DFT results

* Sc2GaSn3 intermetallic in #141: r²SCAN average volume per atom 22.1 Å³/atom
* LuFeC2 in Amm2: r²SCAN, from the optical spectrum plasma frequency ω_p of the free electrons 3.38 eV
* strontium ruthenium oxide SrRu2O6 in #162: HSE calculated band-gap energy 2.35 eV; vs experiment: band gap = 0.4 eV (single crystal, 10 K, Ru L3 RIXS)
* potassium zinc antimonide KZnSb in #187: HSE calculated lowest direct bandgap 1.32 eV
* Rb2SnO2 in P212121: HSE calculated band-gap energy 3.02 eV
* Pr2Cu7Al3 intermetallic in #10: r²SCAN r2SCAN plasma frequency 4.53 eV, r2SCAN resistivity of a square wire of width 8 nm at 300 K 29.1 uOhm cm, phonon-limited resistivity at 77 K from the Ziman formula (r2SCAN) 3.08 uOhm cm, Drude relaxation time at 300 K 12.4 fs, temperature coefficient of the phonon-limited resistivity at 300 K in r2SCAN 0.364 % per K, resistivity anisotropy ρ_max/ρ_min (r2SCAN) 1.46
* double perovskite RuGdSr2O6: Boltzmann equation in the hybrid HSE06 (remark: without scattering by spins) maximum-to-minimum directional phonon thermal conductivity ratio at 300 K from HSE06 1.19, HSE06 lattice thermal conductivity along the least conductive direction at 300 K 2.49 W/(m·K), average κ_L at 300 K (HSE06, BTE) 2.72 W/(m·K)
* TaPt3 intermetallic in #59: anisotropic Eliashberg theory in r²SCAN anisotropic Migdal–Eliashberg critical temperature T_c calculated with r²SCAN 0.7 K
* Cu2FeF9 in P-3m1: r²SCAN+U formation energy from the elements -1.90 eV/atom
* Ta5Re3 intermetallic in #123: the RPA on formation and cohesion (on r²SCAN's orbitals) RPA-calculated E_form -0.39 eV/atom, RPA cohesive energy 8.39 eV/atom
* ZnAg2SiSe2S2 in #5: HSE formation energy from the elements -0.53 eV/atom
* Li2NiTi4O4(PO4)4 in P-1: r²SCAN+U maximum zone-center phonon frequency without the nonanalytic correction 1139 cm⁻¹
* ScHf intermetallic in #187, (10-12) face: r²SCAN surface energy γ 1.69 J m-2
* O3-CrLiO2: r²SCAN+U formation energy from the elements -2.41 eV/atom
* magnesium indium aluminum sulfide MgInAlS4 in #82: evGW0 from r²SCAN E_g^dir (evGW₀) 4.69 eV
* sodium magnesium tin telluride Na2MgSnTe4 in #5: r²SCAN+rVV10 average volume per atom 32.7 Å³/atom
* X2-Sc2SiO5: r²SCAN bulk modulus 134 GPa
* B2 MnNi in Pm-3m: GGA-PBEsol average phonon-limited current spin polarization 83 %, largest phonon-limited transport spin polarisation along any direction 83 %, magnitude of the mean spin polarization P of the phonon-limited conductivity 83 %, electron-phonon resistivity at 300 K along the direction of highest conductivity 3.24 uOhm cm
* YRh3In2 in P-3m1: phonons alone in r²SCAN, at 300 K electronic mean free path ℓ at T = 300 K from r²SCAN, with any spin–orbit coupling correction included 18.3 nm, electron-phonon resistivity ρ_e-ph at T = 300 K 17.66 uOhm cm
* calcium gold nitride Ca2AuN in #63: time-dependent r²SCAN energy of the dominant peak in the electron energy-loss spectrum from time-dependent DFT 12.1 eV
* scandium hafnium selenide Sc2HfSe4 in #12: r²SCAN calculated band-gap energy 0.00 eV
* AlDyCO in #186, gap: own, wavelength: 589, thickness: 500: r²SCAN with independent particles and r²SCAN+rVV10's gap, where absorption reaches 1 per μm (remark: by direct transitions alone, 0.83 eV above the indirect gap) absorption onset (α = 1 μm⁻¹) 2.45 eV
* Rb2MgTe2 in Ibam: AMSET without the carriers' screening of phonons (r²SCAN's bands fitted to HSE06's, with spin-orbit coupling) relative contribution of polar optical phonons to electron scattering in the pure crystal at 300 K 99 %, AMSET n-type PF_best/PF_worst at 300 K and the optimal doping for the best axis 1.2, maximum n-type power factor along the best axis at 300 K (AMSET) 1.3 μW/(cm K²), electrical conductivity at an electron concentration of 10¹⁹ cm⁻³ and 300 K (AMSET) 58 S/cm, μ_n from AMSET at 300 K and 10¹⁹ electrons/cm³ 36 cm²/(V s)
* CuAu-I ordered InGaAs2 in P-4m2: DD-RSH-CAM with spin-orbit coupling calculated band-gap energy 0.68 eV; vs experiment: Ga0.5In0.5As (alloy, F-43m): band gap = 0.81 eV
* half-Heusler TiPdSn in F-43m: r²SCAN+rVV10 phononic thermal conductivity κ_ph parallel to the crystallographic a axis at 300 K from the BTE at the r2SCAN level 15.60 W/(m·K), lattice thermal conductivity along the b axis at 300 K (BTE, r2SCAN) 15.60 W/(m·K), lattice thermal conductivity κ_L in the c direction at 300 K from the phonon BTE with the r2SCAN functional 15.60 W/(m·K), cutoff MFP giving half of the total lattice thermal conductivity at 300 K by the BTE with the r2SCAN meta-GGA 102.0 nm, κ_L (avg., isotopically pure, 300 K, r2SCAN-BTE) 16.32 W/(m·K), 4-phonon to total scattering rate ratio for heat-carrying modes (phonon BTE, r2SCAN, 300 K) 4.6 %
* MgHg2Te3 in Imm2: r²SCAN+rVV10 G 13 GPa, E-modulus 35 GPa
* In2Te3 in Cc: r²SCAN+rVV10 ρ_calc 5.66 g/cm³, energy relative to the most stable decomposition products -7 meV/atom, cohesive energy 2.98 eV/atom; vs experiment: In2Te3 (F-43m): cohesive energy = 2.72 eV per atom (heats of formation); In2Te3 (β, F-43m): density = 5.73 g/cm³ (300 K)
* zirconium copper silicide Zr3Cu4Si4 in #71: r²SCAN ρ_calc 6.51 g/cm³, energy relative to the most stable decomposition products -6 meV/atom, cohesive energy 5.29 eV/atom, DOS at E_F 0.43 per eV per atom
* IrAuIn4 intermetallic in #123: r²SCAN smallest principal value of the plasma frequency tensor 6.42 eV, maximum plasma frequency over all directions 6.81 eV, Drude plasma frequency for E ∥ a 6.81 eV, b-axis plasma frequency 6.81 eV, plasma frequency along the c axis 6.42 eV, rms Fermi velocity 9.55 10⁵ m/s
* hafnium zinc oxide Hf3ZnO in #63: the Boltzmann equation for a metal (r²SCAN, scaled by Ziman's formula, with PBEsol's spin-orbit correction) r2SCAN Ziman electron-phonon resistivity at 77 K, SOC-corrected where applicable 8.52 uOhm cm
* Fe2CoAl intermetallic in #129: r²SCAN G 84 GPa, E-modulus 216 GPa
* La4ON2 in R-3m: rev-vdW-DF2 average volume per atom 20.9 Å³/atom